Calculated properties

At the DFT-PBEsol level, K2ZnCoH6 (#164) shows a volume of 12.7 Å³ per atom.
According to DFT-r2SCAN, ordered AlP0.4As0.6 (#119) (under 1 GPa pressure) has a volume of 21.6 Å³ per atom.
At the DFT-HSE06 level, HgTa2O6 (#136) ((001) in-plane biaxial strain of +3%) shows a volume of 13.2 Å³ per atom.
At the PET-OMat-S+D3(BJ) (machine-learned potential) level, Na5NpO6 (#12) ((100) in-plane biaxial strain of +0.75%) shows a volume of 12.9 Å³ per atom. When unstrained Na5NpO6 (C2/m) is measured, the volume is 13.07 Å³/atom (298 K, diffraction).